Calculated properties

* Cu7 S5 Se1 Te1 [R3m, no. 160], at 6 gigapascals: WC calculated bandgap 0.0 eV
* C4H4I2ZnN2 [Imma], at 3 GPa: HSE06+D3(BJ) average electron effective mass 1.05 m0
* ordered PbS$_{0.4}$Se$_{0.2}$Te$_{0.4}$ [I4mm, no. 107]: DFT (r2SCAN) volume per atom 31 Å³ per atom
* FeI3 [R-3]: rVV10 (remark: doubtful) volume per atom 32 Å³ per atom
* V6NiGa [Pm-3], on the lattice of Mo6NiGa: DFT (r2SCAN) N(E) within ~0.2 eV of E$_{F}$ 1.167 states/eV per atom, degree of spin polarisation around E$_{F}$ 25.27 %, highest spin magnetic moment among all atomic sites 0.497 Bohr magnetons
* C$_{12}$H$_{36}$Cl$_{12}$O$_{6}$S$_{6}$Tc$_{3}$ [P$\bar{1}$, no. 2], at 3 gigapascals: DFT (LDA) calculated bandgap 0.7 eV
* delta-Pd$_{2}$Al$_{3}$: DFT (r2SCAN) a 4.218 angstrom, c-axis length 5.158 angstrom, theoretical density 6.138 g/cm3, mean nearest-neighbour distance 2.530 angstrom, minimum distance from Pd to its nearest neighbors 2.521 angstrom, distance from palladium to the furthest atom in its first coordination sphere 2.925 angstrom; vs experiment: a = 4.227, c = 5.167 Å, density 6.132 g/cm³ (X-ray)
* Ag5Al4 [Immm], -1.2% biaxial strain in the (010) plane: EAM (force field) strain energy E$_{s}$ 2.372 meV atom⁻¹, avg. in-plane stress (+ = tension) -1.923 GPa
* C$_{4}$H$_{3}$N$_{3}$ [Pc, no. 7], +4.5% [001] uniaxial strain, lateral dimensions fixed: N12 calculated E$_{g}$ (direct) 4.465 eV
* Al6 Nb1 Ti1 [Cmme, no. 67]: DFT (r2SCAN) volume per atom 16 Å³ per atom
* C6 F8 O4 [P$\bar{1}$, no. 2], at 1.5 gigapascals: rVV10 (remark: doubtful) length of lattice vector b 4.963 angstrom
* Hf6CoGa2 [P-62m], at 16 GPa: DFT (LDA) N(E) within ~0.2 eV of E$_{F}$ 0.974 states/eV per atom